Simulation summary

Calculations on Sn2SSe3 [#31] with HSE06+D3 yield a volume of 26.0 Å³ per atom. With DFT-r2SCAN, we obtain for Fe3Pt [P63/mmc] a volume of 13.1 Å³ per atom. As measured, Fe3Pt (Pm-3m) has a volume of 12.97 Å³/atom (diffraction). With DFT-HSE06, we obtain for ScGaO3 [#15] a volume of 11.8 Å³ per atom. With DFT-r2SCAN, we obtain for tetragonal hafnia a volume of 10.9 Å³ per atom. As measured, HfO2 (P21/c) has a volume of 11.53 Å³/atom (diffraction). Calculations on MgZnPbSnTe4 [#10] with DFT-PBEsol yield a volume of 28.1 Å³ per atom. Calculations on K5Na3O4 [#44] with DFT-HSE06 yield a volume of 21.9 Å³ per atom. Calculations on PdSnSe3 [#11] with optB88-vdW yield a volume of 24.5 Å³ per atom. Calculations on Cu5Au3In [#44] with HISS yield a volume of 14.9 Å³ per atom. Calculations on CoNiSn4 [#166] with DFT-r2SCAN yield a volume of 19.6 Å³ per atom. With DFT-PBEsol, we obtain for Y6Au5Sn [#65] a volume of 22.9 Å³ per atom. Calculations on HfCoAl2 [#63] with DFT-PBEsol yield a volume of 15.1 Å³ per atom. With DFT-r2SCAN, we obtain for SrCa2V2O8 [#12] a volume of 13.2 Å³ per atom.